Simulation summary

Within HSE06 on r2SCAN+rVV10 geometries, Gd-doped antipolar orthorhombic Pbca Hf0.5Zr0.5O2 with 6.25% Gd on the cation sites and 1.56% charge-compensating O vacancies on the O sites (on a (001) polar-phase template at -1% epitaxial strain, in its own energetically favored orientation, one Hf15Zr15Gd2O63 quasirandom configuration) (remark: not checked against measurements; 4f levels left out) is found to have a theoretical bandgap energy (counting any defect levels) of 5.02 eV. Within HSE06 on r2SCAN+rVV10 geometries, NdInO3 in Pnma (remark: 4f levels left out) is found to have a theoretical bandgap energy of 4.33 eV. When NdInO3 (Pnma) is measured, the band gap is 4.13 eV (orthorhombic perovskite, ceramic, diffuse reflectance spectroscopy). polar o-HfO2 with 12.5% of the cations replaced by Al, placed by filling adjacent cation planes normal to its b axis in turn, and 3.12% of the O sites vacant for compensation (uniform P → −P switching, polar ↔ spacer layer conversion, unstressed Hf28Al4O62 cell) was studied in HSE06 on r2SCAN+rVV10 geometries (remark: includes an atom's hop to another site; another path to the same state is lower), where its theoretical bandgap energy (at the transition state) equals 5.29 eV. tetragonal P42/nmc HfO2 co-doped with Nb on 6.25% of cation sites and N on 3.12% of anion sites (no applied stress, one SQS realization with cell contents Hf30Nb2O62N2) was studied in r²SCAN (remark: not checked against measurements; the tetragonal cell has distorted in this method), where its theoretical bandgap energy (counting any defect levels) equals 3.81 eV. Within HSE06 on r2SCAN+rVV10 geometries, tetragonal ZrO2 in P42/nmc with Gd at 6.25% and Ce at 3.12% of the cation sites and O vacancies at 1.56% of the O sites for charge neutrality (no applied stress, one SQS realization with cell contents Zr29Gd2CeO63) (remark: not checked against measurements; 4f levels left out) is found to have a theoretical bandgap energy (counting any defect levels) of 4.05 eV. polar orthorhombic (Pca21) ZrO2 with Mg on 3.12% of the cation sites and compensating vacancies on 1.56% of the O sites ((001) film at -2% biaxial strain, one quasi-random Zr31MgO63 cell, uniform polarization reversal with the polar and spacer layers swapping roles) was studied in HSE06 on r2SCAN+rVV10 geometries, where its theoretical bandgap energy (at the transition state) equals 5.34 eV. ZrO2 in the monoclinic P21/c phase, Ta substituting on 3.12% of cation sites and N on 1.56% of anion sites (no applied stress, one SQS realization with cell contents Zr31TaO63N) was studied in LDA (remark: not checked against measurements), where its theoretical bandgap energy (counting any defect levels) equals 3.33 eV. Within LDA, anatase-type TiO2 containing 2 interstitial H and 2 Ti-site Y for every 8 formula units (relaxed to zero stress, lowest-energy configuration sampled, SG P1) (remark: not checked against measurements; the anatase cell is partly reconstructed) is found to have a theoretical bandgap energy of 2.34 eV. h-BN-like GaN with 8.33% Sb substitution on the cation sublattice, layers constrained to be planar (no applied stress, one SQS realization with cell contents Ga44Sb4N48) was studied in HSE06 on r2SCAN+rVV10 geometries (remark: this method missed its lab check), where its theoretical bandgap energy (counting any defect levels) equals 1.40 eV. Within HSE06 on r2SCAN+rVV10 geometries, wurtzite Al0.67Sc0.33N with 8.33% Be on the cation sublattice and 8.33% O on the anion sublattice (zero stress, one Al28Sc16Be4N44O4 SQS supercell, coherent switching path through the planar layered-hexagonal structure) is found to have a theoretical bandgap energy (at the transition state) of 2.84 eV. the polar o-phase of Hf0.5Zr0.5O2 (Pca2₁) (on a (001) polar-phase template at +1% epitaxial strain, in its own energetically favored orientation, one Hf16Zr16O64 quasirandom configuration) was studied in r2SCAN+rVV10 (remark: not checked against measurements), where its theoretical bandgap energy equals 4.55 eV. layered hexagonal (held flat) AlN with La on 8.33% of the cation sites (clamped to the wurtzite phase's (0001) plane at +3% biaxial strain, one quasi-random Al44La4N48 cell) was studied in PBEsol (remark: the same calculation in HSE06 missed its lab check), where its theoretical bandgap energy (counting any defect levels) equals 2.37 eV. polar Pca2₁ HfO2 containing Sr on 3.12% of cation sites together with compensating O-site vacancies on 1.56% of O sites ((111) film, biaxial strain ε = -3%, one quasi-random cation arrangement in a Hf31SrO63 cell) was studied in HSE06 on r2SCAN+rVV10 geometries (remark: not checked against measurements), where its theoretical bandgap energy (counting any defect levels) equals 5.30 eV. Within r²SCAN, polar Pca2₁ HfO2 containing In on 6.25% of cation sites together with compensating O-site vacancies on 1.56% of O sites ((111) film, biaxial strain ε = +2%, one quasi-random cation arrangement in a Hf30In2O63 cell) (remark: not checked against measurements) is found to have a theoretical bandgap energy (counting any defect levels) of 4.06 eV. Within DD-PBE0 on r2SCAN+rVV10 geometries, TiO2 in the rutile structure ((100) film strained 25% of the way to the lattice of WO2, space group Pnnm) (remark: not checked against measurements) is found to have a theoretical bandgap energy of 3.06 eV. a (001)-oriented SrTiO3/LaAlO3 perovskite superlattice (P4bm symmetry, alternating blocks of 1 and 1 cation planes, mechanically free) was studied in PBEsol (remark: not checked against measurements), where its theoretical bandgap energy equals 1.99 eV. zincblende ZnO with 50% Mg cation substitution (no applied stress, one SQS realization with cell contents Zn24Mg24O48) was studied in PBEsol (remark: the same calculation in HSE06 missed its lab check), where its theoretical bandgap energy (counting any defect levels) equals 1.78 eV. Within HSE06 on r2SCAN+rVV10 geometries, anion-substituted WZ Al0.67Sc0.33N ([P] = 8.33% of anions) (zero stress, one Al32Sc16P4N44 SQS supercell, coherent switching path through the planar layered-hexagonal structure) is found to have a theoretical bandgap energy (at the transition state) of 1.83 eV. m-phase HfO2 (P21/c) with a cerium content of 6.25% of all cations (on a (001) polar-phase template at -1% epitaxial strain, in its own energetically favored orientation, one Hf30Ce2O64 quasirandom configuration) was studied in r2SCAN+rVV10 (remark: not checked against measurements), where its theoretical bandgap energy (counting any defect levels) equals 2.60 eV. Within PBEsol, perovskite BaTiO3 with 1 Ti replaced by Y and 1 O by F in a supercell of 8 formula units (relaxed to zero stress, lowest-energy configuration sampled, SG P1) (remark: not checked against measurements) is found to have a theoretical bandgap energy of 2.31 eV. Within HSE06 on r2SCAN+rVV10 geometries, w-AlN:La with La at 16.7% of cation sites ((0001)-oriented film at -2% biaxial strain, single Al40La8N48 special quasirandom structure, lowest unconstrained polarization-switching path found for 48 formula units) is found to have a theoretical bandgap energy (at the transition state) of 3.51 eV. rutile TiO2 with 1 Ti replaced by Hf in a supercell of 8 formula units (monoclinic Cm-phase film, (110) orientation, biaxial strain of +2%) was studied in PBEsol (remark: not checked against measurements; for one orientation of the dopants), where its theoretical bandgap energy equals 2.09 eV. Within DD-PBE0 on r2SCAN+rVV10 geometries, Ruddlesden-Popper Ba3Zr2O7 ((001) film at 0% biaxial strain, space group I4/mmm) (remark: not checked against measurements; functionals give different space groups) is found to have a theoretical bandgap energy of 5.13 eV. the P21/c monoclinic phase of ZrO2 with Al dopants at 6.25% of cation sites and charge-neutralizing O vacancies at 1.56% of sites (on a (001) polar-phase template at -3% epitaxial strain, in its own energetically favored orientation, one Zr30Al2O63 quasirandom configuration) was studied in r2SCAN+rVV10 (remark: not checked against measurements), where its theoretical bandgap energy (counting any defect levels) equals 4.02 eV. Within HSE06 on r2SCAN+rVV10 geometries, polar Pca2₁ Hf0.5Zr0.5O2 containing Y on 6.25% of cation sites together with compensating O-site vacancies on 1.56% of O sites ((001) layer under equibiaxial strain of 0%, one Hf15Zr15Y2O63 special quasi-random cell, domain-wall-free switching through Pbcm with oxygen displaced across the cation layers) is found to have a theoretical bandgap energy (at the transition state) of 4.89 eV. Within HSE06, wurtzite Zn0.67Mg0.33O:Ce with 4.17% cation-site substitution and 4.17% of cation sites vacant for charge compensation (no applied stress, one SQS realization with cell contents Zn28Mg16Ce2O48) (remark: this method missed its lab check) is found to have a theoretical bandgap energy (counting any defect levels) of 3.26 eV. monoclinic Hf0.5Zr0.5O2 of space group P21/c doped with La (3.12% of cation sites) and Al (3.12% of cation sites), compensated by vacancies on 1.56% of O sites (no applied stress, one SQS realization with cell contents Hf15Zr15LaAlO63) was studied in LDA (remark: not checked against measurements), where its theoretical bandgap energy (counting any defect levels) equals 3.40 eV. Within HSE06, HfO2 (polar orthorhombic, No. 29) doped with In and Ta on 12.5% and 12.5% of the cation sites respectively (no applied stress, one SQS realization with cell contents Hf24In4Ta4O64) (remark: not checked against measurements) is found to have a theoretical bandgap energy (counting any defect levels) of 5.33 eV. Within HSE06 on r2SCAN+rVV10 geometries, orthorhombic antipolar Hf0.5Zr0.5O2 (space group No. 61, Pbca) containing cerium on 6.25% of its cation sites (on a (111) polar-phase template at +1% epitaxial strain, in its own energetically favored orientation, one Hf15Zr15Ce2O64 quasirandom configuration) (remark: not checked against measurements) is found to have a theoretical bandgap energy (counting any defect levels) of 4.01 eV. oxygen-deficient Sc-doped rutile TiO2 (2 Ti-site Sc and 1 O vacancy in 8 f.u.) (film orientation: (110), biaxial strain: -2%, configuration: lowest-energy found, space group: Imm2) was studied in r2SCAN+rVV10 (remark: not checked against measurements; for one orientation of the dopants), where its theoretical bandgap energy equals 2.89 eV. Within r²SCAN, w-Ga0.75Sc0.25N:Lu with Lu at 4.17% of cation sites (no applied stress, one SQS realization with cell contents Ga34Sc12Lu2N48) (remark: the same calculation in HSE06 missed its lab check) is found to have a theoretical bandgap energy (counting any defect levels) of 2.83 eV. Within PBEsol, polar orthorhombic (Pca21) Hf0.5Zr0.5O2 with La on 18.8% of the cation sites and compensating vacancies on 4.69% of the O sites (stress-free, one quasi-random Hf13Zr13La6O61 cell) (remark: not checked against measurements; the polar phase is strongly distorted) is found to have a theoretical bandgap energy (counting any defect levels) of 3.74 eV.